According to WC, cubic intermetallic Cd3In (Pm-3m) (biaxial ε_∥ = +2.4%, (001) plane) has an average volume per atom of 22.7 Å^3/atom.

According to GFN1-xTB (tight binding), cubic intermetallic Pt7Cu (Fm-3m) (biaxial ε_∥ = +2%, (001) plane) has an average volume per atom of 16.9 Å^3/atom. When unstrained Pt7Cu (Fm-3m) is measured, the volume is 14.77 Å³/atom (diffraction).

According to PBEsol+D3(BJ), Ca2PbBr6 (P-31m) has an average volume per atom of 30.5 Å^3/atom.

At the HSE level, orthorhombic CdPb2ZnO4 (cadmium lead zinc oxide) (Imm2) (at 5 GPa) shows an average volume per atom of 16.3 Å^3/atom.

At the HSE06+D3 level, Zr2Sn2S5Se3 (P3m1) (at 2 GPa) shows an average volume per atom of 22.7 Å^3/atom.

At the r²SCAN level, orthorhombic ordered Zr0.5Ti2.5S4 (Cmmm) (uniaxial strain ε = +3% along [001]) shows an average volume per atom of 17.4 Å^3/atom.

According to HSE, tetragonal Na2ZnSiSe4 (I-4) (at 2 GPa) has an average volume per atom of 24.2 Å^3/atom.

According to r²SCAN, SiCoGe (Pnma) has an average volume per atom of 14.0 Å^3/atom.

At the SG4 level, orthorhombic aluminium arsenide (AlAs) (Cmcm) shows an average volume per atom of 17.9 Å^3/atom. In the lab, AlAs (F-43m) shows a volume of 22.67 Å³/atom (diffraction).

At the PET-OMat-S (machine-learned potential) level, rhombohedral Sn2Pb2SSeTe2 (R3m) shows an average volume per atom of 30.7 Å^3/atom.

At the DFT-LDA level, tetragonal CdBeTiSe4 (cadmium beryllium titanium selenide) (I-4) shows an average volume per atom of 23.4 Å^3/atom.

At the GGA-PBEsol level, orthorhombic BaCaCdSb2 (barium calcium cadmium antimonide) (Cmc21) shows an average volume per atom of 32.0 Å^3/atom.

At the GGA-PBEsol level, tetragonal AgSn2Sb (silver tin antimonide) (P4/mmm) shows an average volume per atom of 25.5 Å^3/atom.

According to r²SCAN, tetragonal SrPt2P2 (strontium platinum phosphide) (I4/mmm) has an average volume per atom of 17.9 Å^3/atom.

According to r²SCAN, HfZrTi2Nb4Ge4 (Amm2) (+1% uniaxial strain along [100]) has an average volume per atom of 17.8 Å^3/atom.

According to GGA-PBEsol, Rb2ZrI3Br3 (R-3m) (at 3 GPa) has an average volume per atom of 32.6 Å^3/atom.